Computed values

Task: estimate the DD-r²SCANH result for La2S3 in R-3c.
Answer: calculated energy gap 4.07 eV
Experiment gives La2S3 (phase not stated) a band gap of 2.91 eV.

Task: estimate the evGW0@PBEsol result for ZnAlAsSe in R3m.
Answer: calculated energy gap 2.54 eV

Task: estimate the r2SCAN result for A-La2O3 (under biaxial strain of +1.6% in the (10-10) plane).
Answer: calculated energy gap 4.22 eV
Experiment gives unstrained La2O3 (P-3m1) a band gap of 5.5 eV.

Q: What does HISS give for BiMgO3 in No. 148 (under biaxial strain of -1% in the (10-10) plane)?
A: The calculated energy gap is 2.81 eV.

Task: estimate the LDA (VWN) result for Ba6Se5Te3Zr in No. 42.
Answer: calculated energy gap 1.43 eV

Task: estimate the HISS result for Pb3S3TeZn in No. 160.
Answer: calculated energy gap 1.32 eV

Task: estimate the DD-RSH-CAM result for GeMg3O8Zn3 in No. 12.
Answer: calculated energy gap 6.03 eV

Q: What does rSCAN give for CuN2Sr2 in No. 139?
A: The calculated energy gap is 0.00 eV.

Q: What does BEEF-vdW give for gamma-GaSe in No. 160 (+1.6% strain along [11-20], no Poisson relaxation)?
A: The calculated energy gap is 0.78 eV.
Experimentally, unstrained GaSe (R3m) has a band gap of 2.0 eV.

Task: estimate the LDA result for In3P2As in Pmn21.
Answer: calculated energy gap 0.18 eV

Task: estimate the PBEsol result for LuMgNO in No. 123.
Answer: calculated energy gap 0.74 eV

Task: estimate the r2SCAN result for FeS in No. 129.
Answer: calculated energy gap 0.00 eV
Experimentally, FeS (hexagonal troilite, P-62c) has a band gap of 0.04 eV.

Task: estimate the HSE06 result for ordered Cd0.5Zn0.5S in No. 160 (shear strain of +4.5% between the [0001] and [11-20] directions).
Answer: calculated energy gap 2.35 eV

Q: What does HSE06 give for PdCo8 in I4/mmm (remark: doubtful: the cell isn't fully relaxed)?
A: The calculated energy gap is 0.00 eV.

Task: estimate the HSE06 result for Au5Nb in No. 65.
Answer: calculated energy gap 0.00 eV

Task: estimate the HSE06 result for Cs5K3S2Se2 in No. 8 (under uniaxial strain of -1.2% in the [100] direction).
Answer: calculated energy gap 2.78 eV

Q: What does GW (G₀W₀@HSE06) give for Al4As4GaSb in No. 119?
A: The calculated energy gap is 1.80 eV.

Task: estimate the DD-RSH-CAM result for AsCdP3Si2Zn in No. 1.
Answer: calculated energy gap 2.04 eV

Q: What does HSE06 give for Ca2MoInN in P4/mmm?
A: The calculated energy gap is 0.00 eV.

Q: What does HSE06 give for Ag2GeSeTe2 in No. 36?
A: The calculated energy gap is 0.57 eV.

Task: estimate the GFN1-xTB (tight binding) result for MoNb3S8 in No. 160 (under biaxial strain of -1.5% in the (0001) plane) (remark: doubtful: it relaxed to a cell whose proportions differ from the given one's by over 8%).
Answer: calculated energy gap 0.00 eV

Q: What does PBEsol give for V3Mo3Ge2Si in P-62m?
A: The calculated energy gap is 0.00 eV.

Q: What does HSE06 give for Al3As2Ga2Sb3 in No. 160 (under 1.5 GPa)?
A: The calculated energy gap is 1.14 eV.

Task: estimate the HISS result for Al5N2P2Sb in No. 8.
Answer: calculated energy gap 0.00 eV

Q: What does LDA give for Sr4SbTe2Cl in I4/mmm (+2.4% biaxial strain in the (100) plane)?
A: The calculated energy gap is 1.17 eV.

Task: estimate the HSE06 result for Y2AuZn in P4/mmm.
Answer: calculated energy gap 0.00 eV

Q: What does HSE06 give for Nb4MoAl in P4/mmm?
A: The calculated energy gap is 0.00 eV.

Task: estimate the HSE06 result for GeZn in No. 12.
Answer: calculated energy gap 0.00 eV

Q: What does rSCAN give for C6Nb5Ta in No. 174?
A: The calculated energy gap is 0.00 eV.

Q: What does HSE06 give for SrPbSO6 in P312 (on the lattice of SrGeSO6)?
A: The calculated energy gap is 4.64 eV.

Q: What does HSE06 give for Zn2SeTe in P3m1?
A: The calculated energy gap is 1.45 eV.
When ZnSe0.5Te0.5 (alloy, F-43m) is measured, the band gap is 2.12 eV.

Task: estimate the HISS+SOC result for In3GaP4 in Pmm2.
Answer: calculated energy gap 1.92 eV
In the lab, In0.75Ga0.25P (P63mc) shows a band gap of 1.6 eV (nanostructure, 10 K, photoluminescence assigned to band-to-band emission).